Computed values

Task: estimate the SevenNet-l3i5 (machine-learned potential) result for Co4GeSi3 (P21, monoclinic) (+1.2% uniaxial strain along [010]).
Answer: E(ε) − E(0) 0.924 meV/atom and uniaxial stress (tension positive) 2.063 GPa

Q: What does optB88-vdW give for YScAl2N4 (P2/m, monoclinic) (-1.5% biaxial strain in the (001) plane, other dimensions held)?
A: The computed smallest valence-to-conduction band gap at the same k-point is 0.676 eV.

Task: estimate the DFT-PBEsol result for CuInAsCl (I212121, orthorhombic) (+2% biaxial strain in the (100) plane, other dimensions held).
Answer: E(ε) − E(0) 4.397 meV/atom and average in-plane stress (σxx + σyy)/2 (tensile > 0) 1.675 GPa

Task: estimate the DFT-PBE result for L10 CuNi (P4/mmm, tetragonal) (+2% uniaxial strain along [100]) (remark: doubtful).
Answer: electronic density of states near the Fermi level (within about 0.2 eV) 1.273 states/eV per atom

Q: What does DFT-PBEsol give for O3-NaRhO2 (-3% biaxial strain in the (0001) plane)?
A: The strain component in the direction normal to (0001) is 2.953 %.

Task: estimate the GFN1-xTB (tight binding) result for In4Ga3AlN8 (Pm, monoclinic) (remark: without LO-TO splitting).
Answer: top zone-centre optical mode 510 1/cm

In experiments on ZnO (P63mc), the highest zone-centre phonon is 551.7 cm⁻¹ (single crystal, 10 K, inelastic neutron scattering).
Q: What does rigid-ion Morse (force field) give for zinc-blende ZnO (remark: without LO-TO splitting)?
A: The top zone-centre optical mode is 472 1/cm.

Task: estimate the DFT-r2SCAN result for Ru4Sn3Si (R3, rhombohedral).
Answer: formation energy -0.12 eV per atom

Measurements on CdO (Fm-3m) find a volume of 12.94 Å³/atom (diffraction).
Q: What does DFT (LDA) give for wurtzite CdO?
A: The cell volume per atom is 15.8 A^3/atom.

Task: estimate the DFT-PBE result for AuCoSn2 (R3, rhombohedral).
Answer: electronic density of states near the Fermi level (within about 0.4 eV) 0.619 states/eV per atom

Q: What does PBE+D3(BJ) give for In4Se3S (P3m1, trigonal) (-2% biaxial strain in the (0001) plane)?
A: The E(ε) − E(0) is 6.645 meV/atom and the average in-plane stress (σxx + σyy)/2 (tensile > 0) is -1.736 GPa.

Task: estimate the HSE06@PBE result for otavite (CdCO3) (-2.4% biaxial strain in the (10-10) plane).
Answer: computed smallest valence-to-conduction band gap at the same k-point 5.342 eV

Q: What does DFT-PBE give for V3NiAl2C (Fd-3m)?
A: The cell parameter a is 11.06 Å.

Task: estimate the LDA (VWN) result for MnP-type CrP (Pnma) (+1.5% biaxial strain in the (001) plane).
Answer: electronic density of states near the Fermi level (within about 0.2 eV) 0.829 states/eV per atom

Q: What does optB88-vdW give for GeSe2 (P-3m1, trigonal)?
A: The electronic density of states near the Fermi level (within about 0.2 eV) is 0.310 states/eV per atom and the average Fermi velocity is 2.991 10⁵ m/s.

Measurements on WS2 (P63/mmc) find a highest zone-centre phonon of 438 cm⁻¹ (at 300 K, by infrared reflectance, on a pressed pellet).
Task: estimate the PBE+D3(BJ) result for WS2 (P63/mmc, hexagonal) (+4.5% uniaxial strain along [1-100]) (remark: without LO-TO splitting).
Answer: top zone-centre optical mode 430 1/cm